Task: estimate the PBE result for CsCrF4 (P-62m).
Answer: largest spin moment on one atom 2.717 μB

Q: What does LDA give for TiBrCl (P4/nmm)?
A: The largest spin moment on one atom is 1.383 μB.

Q: What does PBEsol give for MnS (No. 166)?
A: The largest spin moment on one atom is 3.935 μB.
In experiments on MnS (α, Fm-3m), the ordered moment is 5 μB (for Mn, 4.2 K).

Task: estimate the HSEsol result for FeLaO3 (No. 221).
Answer: largest spin moment on one atom 3.927 μB
When FeLaO3 (orthorhombic perovskite, Pnma) is measured, the ordered moment is 4.6 μB (for Fe).

Task: estimate the r2SCAN result for a neutral Cl vacancy in rock-salt CsCl (Fm-3m) (32-atom cell).
Answer: largest spin moment on one atom 0.014 μB

Task: estimate the mBJ result for Sb(Ge) in ordered Ge1.5Si1.5N4 (No. 146) (on 1 of 6 sublattice sites).
Answer: largest spin moment on one atom 0.213 μB

Q: What does PBEsol give for P(S) (site 2 of 2) in ordered MgS0.8Se0.2 (No. 119) (12.5% P substitution)?
A: The largest spin moment on one atom is 0.293 μB.

Q: What does PBE give for Fe3MnLi4As4O16 (No. 6) (remark: not the ground state)?
A: The largest spin moment on one atom is 4.110 μB and the energy of mixing from LiMnAsO4 and LiFeAsO4 in the Pnma structure is 1.244 meV/atom.